C₁₇H₁₅NO₄ (P1), +2% biaxial strain parallel to (001) by PET-MAD-S 1.6+D3(BJ) (machine-learned potential) -> mean atomic volume 9.5 A^3/atom [measured: unstrained C17H15NO4 (P1): volume 10.02 Å³/atom (293 K, diffraction)]
TaTiSi₄ (P2/c), -0.75% biaxial strain parallel to (100) by r2SCAN -> mean density of states in a window of roughly ±0.4 eV centred on EF 0.263 states/eV per atom, energy difference ΔE with respect to the unstrained lattice 1.883 meV/atom, ⟨σ∥⟩ (tension positive) -2.929 GPa